Computed values

crystal & expt. & theory & net magnetic moment [μB/atom] \\
\hline
full-Heusler FeCo2Ge & saturation moment per atom 1.425 μB (full-Heusler) & LAK & 1.50 \\